hexagonal Fe$_3$Ta$_3$BP$_2$ in P-62m, No. 189 / r2SCAN meta-GGA / highest magnetic moment on any atom: 2.04 Bohr magnetons / saturation magnetic polarisation J$_s$: 0.00 T / abs(P(E$_F$)): 0.0 % / energy of the lowest non-ferromagnetic order relative to the ferromagnetic state: -69 meV per magnetic atom
rhombohedral WNiHg$_2$O$_6$ in R3, No. 146 / r2SCAN meta-GGA / highest magnetic moment on any atom: 1.61 Bohr magnetons / saturation magnetic polarisation J$_s$: 0.08 T / energy of the lowest non-ferromagnetic order relative to the ferromagnetic state: 0.0 meV per magnetic atom
trigonal Be$_2$Pt$_2$Ce in P-3m1, No. 164 / DFT (PBE) / highest magnetic moment on any atom: 0.40 Bohr magnetons / saturation magnetic polarisation J$_s$: 0.06 T / abs(P(E$_F$)): 58 % / energy of the lowest non-ferromagnetic order relative to the ferromagnetic state: 0.0 meV per magnetic atom
cubic FeLiO$_2$ in Fd-3m, No. 227 / r2SCAN meta-GGA / highest magnetic moment on any atom: 3.88 Bohr magnetons / saturation magnetic polarisation J$_s$: 0.00 T / energy of the lowest non-ferromagnetic order relative to the ferromagnetic state: -15 meV per magnetic atom; vs lab value: FeLiO2 (tetragonal, I41/amd): ordered moment = 4.5 μB (for Fe, 77 K)
Li5Mo6O12 in P-1 / r²SCAN+U / highest magnetic moment on any atom: 1.72 Bohr magnetons / saturation magnetic polarisation J$_s$: 0.00 T / energy of the lowest non-ferromagnetic order relative to the ferromagnetic state: -164 meV per magnetic atom
layered VLiO$_2$ in R-3m, No. 166 / r²SCAN+U / highest magnetic moment on any atom: 1.48 Bohr magnetons / saturation magnetic polarisation J$_s$: 0.00 T
ScMn6GaSn5 in P-6m2 / r2SCAN meta-GGA (remark: the magnetic order is undecided) / highest magnetic moment on any atom: 3.57 Bohr magnetons / saturation magnetic polarisation J$_s$: 0.00 T / abs(P(E$_F$)): 0.0 % / energy of the lowest non-ferromagnetic order relative to the ferromagnetic state: -3 meV per magnetic atom
orthorhombic NiSrLiF$_6$ in Pmmm, No. 47 / r²SCAN+U / highest magnetic moment on any atom: 0.91 Bohr magnetons / saturation magnetic polarisation J$_s$: 0.00 T / energy of the lowest non-ferromagnetic order relative to the ferromagnetic state: -74 meV per magnetic atom
Tl2CuNiFeS4 in P4222 / HSE06+D3 / highest magnetic moment on any atom: 3.67 Bohr magnetons / saturation magnetic polarisation J$_s$: 0.00 T
monoclinic MoSrO$_3$ in P2$_1$/m, No. 11 / r²SCAN+U / highest magnetic moment on any atom: 1.06 Bohr magnetons / saturation magnetic polarisation J$_s$: 0.00 T / energy of the lowest non-ferromagnetic order relative to the ferromagnetic state: -119 meV per magnetic atom
monoclinic In$_3$Cd$_2$Co$_2$Hf$_4$ in P2/m, No. 10 / r2SCAN meta-GGA / highest magnetic moment on any atom: 0.83 Bohr magnetons / saturation magnetic polarisation J$_s$: 0.00 T / abs(P(E$_F$)): 0.0 % / energy of the lowest non-ferromagnetic order relative to the ferromagnetic state: -9 meV per magnetic atom
tetragonal Mo$_2$CsI$_2$Br$_5$ in I-42d, No. 122 / r²SCAN+U+rVV10 / highest magnetic moment on any atom: 2.25 Bohr magnetons / saturation magnetic polarisation J$_s$: 0.00 T / energy of the lowest non-ferromagnetic order relative to the ferromagnetic state: -22 meV per magnetic atom
monoclinic Mn$_2$CuF$_6$ in P2$_1$/c, No. 14 / r2SCAN meta-GGA / highest magnetic moment on any atom: 4.08 Bohr magnetons / saturation magnetic polarisation J$_s$: 0.00 T / energy of the lowest non-ferromagnetic order relative to the ferromagnetic state: -2.1 meV per magnetic atom
cubic FeN in Fm-3m, No. 225 / r2SCAN meta-GGA / highest magnetic moment on any atom: 3.58 Bohr magnetons / saturation magnetic polarisation J$_s$: 0.00 T / abs(P(E$_F$)): 0.0 % / energy of the lowest non-ferromagnetic order relative to the ferromagnetic state: -62 meV per magnetic atom
triclinic RuLuCa$_2$O$_6$ in P1, No. 1 / r2SCAN meta-GGA / highest magnetic moment on any atom: 1.56 Bohr magnetons / saturation magnetic polarisation J$_s$: 0.00 T / energy of the lowest non-ferromagnetic order relative to the ferromagnetic state: -20.9 meV per magnetic atom
Mo2FeB2 in P4/mbm / r2SCAN meta-GGA / highest magnetic moment on any atom: 2.55 Bohr magnetons / saturation magnetic polarisation J$_s$: 0.00 T / abs(P(E$_F$)): 0.0 % / energy of the lowest non-ferromagnetic order relative to the ferromagnetic state: -88 meV per magnetic atom
rhombohedral CdScC$_2$O$_6$ in R-3, No. 148 / r2SCAN meta-GGA / highest magnetic moment on any atom: 0.27 Bohr magnetons / saturation magnetic polarisation J$_s$: 0.00 T / energy of the lowest non-ferromagnetic order relative to the ferromagnetic state: -37.4 meV per magnetic atom
tetragonal MoNa$_2$Cl$_4$ in P4/mmm, No. 123 / r²SCAN+rVV10 / highest magnetic moment on any atom: 0.72 Bohr magnetons / saturation magnetic polarisation J$_s$: 0.00 T
monoclinic VMnCl$_6$ in C2, No. 5 / r²SCAN+U / highest magnetic moment on any atom: 4.43 Bohr magnetons / saturation magnetic polarisation J$_s$: 0.35 T / energy of the lowest non-ferromagnetic order relative to the ferromagnetic state: 1 meV per magnetic atom
MgNi(CN2)2 in Pnnm / r²SCAN+rVV10 / highest magnetic moment on any atom: 1.56 Bohr magnetons / saturation magnetic polarisation J$_s$: 0.00 T / energy of the lowest non-ferromagnetic order relative to the ferromagnetic state: -4.2 meV per magnetic atom
Mn2Co2Zn in R-3m / r2SCAN meta-GGA / highest magnetic moment on any atom: 3.53 Bohr magnetons / saturation magnetic polarisation J$_s$: 1.90 T / abs(P(E$_F$)): 26 % / energy of the lowest non-ferromagnetic order relative to the ferromagnetic state: 10.5 meV per magnetic atom
cubic GaTaMn$_2$ in Fm-3m, No. 225 / r2SCAN meta-GGA / highest magnetic moment on any atom: 3.13 Bohr magnetons / saturation magnetic polarisation J$_s$: 1.01 T / abs(P(E$_F$)): 6 % / energy of the lowest non-ferromagnetic order relative to the ferromagnetic state: 60 meV per magnetic atom
monoclinic Fe$_2$LuO$_4$ in P2/m, No. 10 / r²SCAN+U+rVV10 / highest magnetic moment on any atom: 3.83 Bohr magnetons / saturation magnetic polarisation J$_s$: 0.00 T / energy of the lowest non-ferromagnetic order relative to the ferromagnetic state: -80 meV per magnetic atom; vs lab value: Fe2LuO4 (R-3m): net moment = 0.414 μB/atom (a saturated moment, from the magnetisation)
orthorhombic CuI$_2$Cl$_4$ in Iba2, No. 45 / r²SCAN+rVV10 / highest magnetic moment on any atom: 0.52 Bohr magnetons / saturation magnetic polarisation J$_s$: 0.06 T / energy of the lowest non-ferromagnetic order relative to the ferromagnetic state: 1 meV per magnetic atom
orthorhombic WHBr$_2$ in Cmcm, No. 63 / r²SCAN+U+rVV10 / highest magnetic moment on any atom: 1.04 Bohr magnetons / saturation magnetic polarisation J$_s$: 0.00 T / energy of the lowest non-ferromagnetic order relative to the ferromagnetic state: -514.8 meV per magnetic atom
Mn4FeGe in C2/m / r2SCAN meta-GGA / highest magnetic moment on any atom: 3.45 Bohr magnetons / saturation magnetic polarisation J$_s$: 0.00 T / abs(P(E$_F$)): 0.0 % / energy of the lowest non-ferromagnetic order relative to the ferromagnetic state: -148.6 meV per magnetic atom
orthorhombic FeMnKS$_3$ in C222$_1$, No. 20 / r2SCAN meta-GGA / highest magnetic moment on any atom: 4.22 Bohr magnetons / saturation magnetic polarisation J$_s$: 0.73 T
NaMnH3 in Pm-3m / r2SCAN meta-GGA / highest magnetic moment on any atom: 3.24 Bohr magnetons / saturation magnetic polarisation J$_s$: 0.96 T / abs(P(E$_F$)): 53 %
hexagonal VRbBr$_3$ in P6$_3$/mmc, No. 194 / r²SCAN+U+rVV10 / highest magnetic moment on any atom: 2.54 Bohr magnetons / saturation magnetic polarisation J$_s$: 0.00 T / energy of the lowest non-ferromagnetic order relative to the ferromagnetic state: -95 meV per magnetic atom; vs lab value: ordered moment = 1.5 μB (hexagonal, for V, extrapolated to 0 K)
trigonal Fe$_2$Ca$_7$O$_9$ in P-3m1, No. 164 / r²SCAN+U / highest magnetic moment on any atom: 3.55 Bohr magnetons / saturation magnetic polarisation J$_s$: 0.00 T
tetragonal TcVPb$_2$O$_6$ in P4/mbm, No. 127 / r²SCAN+U / highest magnetic moment on any atom: 1.39 Bohr magnetons / saturation magnetic polarisation J$_s$: 0.00 T / energy of the lowest non-ferromagnetic order relative to the ferromagnetic state: -188 meV per magnetic atom
MnHPO4 in C2/c / r²SCAN+U / highest magnetic moment on any atom: 4.30 Bohr magnetons / saturation magnetic polarisation J$_s$: 0.00 T / energy of the lowest non-ferromagnetic order relative to the ferromagnetic state: -5 meV per magnetic atom